DFT results

Sr2HfRuO6 (space group C2/m), Sr-site Ag (AgSr), on 1 of 8 sublattice sites by MACE-MPA-0 (machine-learned potential) → substitution energy E$_{sub}$ 5.73 eV
MoC (molybdenum monocarbide), film with its surfaces parallel to the (11$\bar{2}$0) planes, ca. 7 Å thick, outermost carbon exchanged for germanium by DFT-r2SCAN → E$_{vac}$ − E$_{F}$ 4.74 eV
TaAs2 (space group C2/m), (001) surface, 6.7 Å film by DFT-PBEsol → E$_{vac}$ − E$_{F}$ 4.98 eV
(11$\bar{2}$0)-oriented CuInSSe surface (space group P3m1), 4.0 Å thick by DFT-PBEsol → nearest-neighbor distance averaged over all atoms 2.324 Å, distance between the top and bottom atomic planes of the slab 2.727 Å, shortest nearest-neighbor distance 2.267 Å
TaMoS2Te2 (space group P-6m2), Sc substituting for Mo, 1 in 4 by PET-MAD-S 1.6 (machine-learned potential) (remark: doubtful: it includes the strain energy of another functional's geometry) → substitution energy E$_{sub}$ -1.63 eV
ordered Al$_{0.75}$In$_{0.25}$N (space group Pm$\bar{3}$m), substitutional Ti on the In site ($\mathrm{Ti_{In}}$), substituted fraction x = 1/4 by PET-OMat-S (machine-learned potential) → substitution energy E$_{sub}$ -4.86 eV
(010)-oriented wurtzite-derived magnesium germanium nitride surface, 10.0 Å thick by DFT-PBE → EA 3.42 eV
defect chalcopyrite zinc gallium telluride, neutral Te-on-Zn antisite ($\mathrm{Te_{Zn}}$), 35-atom simulation cell by DFT-PBE → mean outward displacement of first-shell atoms from the defect site 0.361 Å, maximum atomic displacement in the host lattice 0.504 Å
Li$_{4}$SnGe$_{3}$N$_{4}$O$_{4}$ (space group P1) by PBE+D3 (remark: doubtful: it includes the strain energy of another functional's geometry) → mixing enthalpy with respect to Pca21 LiSnNO and Pca21 LiGeNO 6.661 meV/atom
In3GaSe4 (space group Cm), sheet, 2 layers by PBE+D3(BJ) (remark: doubtful) → IP 5.69 eV
(110)-oriented CsCl-type MgAu surface, 14.0 Å thick by DFT-PBE → E$_{vac}$ − E$_{F}$ 4.15 eV
ordered WS$_{1.5}$Te$_{0.5}$ (space group Pmc2$_{1}$), 2D slab, 1L by r²SCAN+D3(BJ) (remark: doubtful) → EA 3.30 eV
monoclinic copper germanium sulphide (space group Cc) by MACE-MPA-0+D3(BJ) (machine-learned potential) → mean atomic volume 17.8 Å³ per atom
vacancy-ordered double perovskite rubidium hexachloropalladate(IV) by DFT-PBEsol → maximum zone-centre phonon frequency ω$_{max}$ of the modelled cell 343.5 1/cm
yttrium scandium indium nitride (YSc$_{2}$In$_{2}$N$_{5}$) (space group Imm2), (010) facet, 6.9 Å thick by PBEsol0 → computed minimum direct energy gap 2.450 eV
PbGeO4, (010) film, about 10 Å thick ({110} on the underlying tetragonal axes) by DFT-PBE → IP 7.14 eV
ordered Ba$_{0.5}$Sr$_{0.5}$Si$_{2}$ (space group C222$_{1}$) by DFT-r2SCAN → mean atomic volume 24.4 Å³ per atom
SrCl$_{2}$ (strontium dichloride) (space group Pnnm), (100) facet, 16.5 Å thick by r²SCAN+D3(BJ)-ATM → E$_{surf}$ 0.36 J/m2
TiNbCN (space group P3m1), substitutional vanadium on the Ti site, substituted fraction x = 1/9 by DFT (LDA) → length of lattice vector a 2.981 Å, c-axis lattice parameter 5.182 Å, average of the 6 shortest interatomic distances from the doping site 2.105 Å, atomic volume change ΔΩ/Ω$_{0}$ -0.561 %
Na3Pb2 (space group C2/m) by DFT-PBE (remark: doubtful) → electronic density of states near the Fermi level (within about 0.2 eV) 0.286 states/eV per atom
magnesium cadmium oxide (Mg$_{2}$CdO$_{3}$) (space group P$\bar{3}$m1) by DFT-PBE → length of lattice vector a 3.118 Å, c-axis lattice parameter 7.787 Å, ρ 5.294 g/cm^3, nearest-neighbor distance averaged over all atoms 2.182 Å, shortest nearest-neighbor distance 2.141 Å
AlN (space group R-3m), neutral Al vacancy, under +0.8% of biaxial strain in the (111) plane, 32-atom cell by vdW-DF (remark: doubtful: the moment doesn't fit the electron count, so bands are partly filled on this k-mesh) → net spin magnetisation per cell 0.545 Bohr magnetons, maximum local spin moment 0.046 Bohr magnetons
Ta2NbVO10 (space group Pm) by DFT-PBEsol → electron effective mass 2.83 m0
yttrium magnesium zinc sulfide (Y$_{4}$MgZnS$_{8}$) (space group F$\bar{4}$3m) by DFT (LDA) → computed largest gap near E$_{F}$ 0.921 eV, computed HOMO-LUMO gap 0.921 eV
TiSiC$_{2}$ (space group R3m) by DFT-PBE → harmonic mean of the directional hole effective masses 1.422 m0, isotropic shear modulus μ (Hill approximation) 68.45 GPa, isotropic Young's modulus in the Voigt–Reuss–Hill (VRH) scheme 182.3 GPa, c$_{11}$ 337.0 GPa, c$_{12}$ 104.7 GPa
Cu2S, (001) film, about 8 Å thick, with Ag for the outermost Cu by DFT-PBEsol → IP 4.01 eV
La2Al2I (space group P63/mmc) by DFT-PBEsol → mean atomic volume 28.4 Å³ per atom [experiment: volume = 29.14 Å³/atom (diffraction)]
ScAl2Ga3As6 (space group P31m) by DFT-PBEsol → harmonic mean of the directional hole effective masses 0.274 m0, isotropic shear modulus μ (Hill approximation) 26.14 GPa, isotropic Young's modulus in the Voigt–Reuss–Hill (VRH) scheme 69.40 GPa, maximum zone-centre phonon frequency ω$_{max}$ of the modelled cell 349.8 1/cm, mixing enthalpy with respect to P3m1 AlGaAs$_{2}$ and P3m1 ScGaAs$_{2}$ 8.768 meV/atom
Ga$_{2}$Al$_{2}$SbAs$_{3}$ (space group Amm2), neutral As-on-Sb antisite ($\mathrm{As_{Sb}}$), 48-atom cell, chemical potentials of the pure elements by SevenNet-l3i5 (machine-learned potential) → formation energy E$_{f}$ -0.70 eV
ZnSiN$_{2}$ (zinc silicon nitride) (space group R$\bar{3}$m), (11$\bar{2}$0) facet, 5.6 Å thick by DFT-PBEsol → E$_{surf}$ 1.73 J/m2
vanadium chromium silicide (V$_{3}$Cr$_{3}$Si$_{2}$) (space group R32) by DFT (LDA) (remark: doubtful: it includes the strain energy of another functional's geometry) → E$_{form}$ -0.50 eV atom⁻¹
cubic boron monophosphide by revPBE+D3 → isotropic shear modulus μ (Hill approximation) 165.2 GPa, isotropic Young's modulus in the Voigt–Reuss–Hill (VRH) scheme 371.0 GPa, c$_{11}$ 343.1 GPa, c$_{12}$ 74.66 GPa, c$_{44}$ 189.7 GPa, Hill-averaged Poisson ratio 0.123 [experiment: shear modulus = 136 GPa, Young's modulus = 324 GPa, C11 = 315 GPa (293 K), C12 = 100 GPa (293 K), C44 = 160 GPa (293 K), Poisson's ratio = 0.19]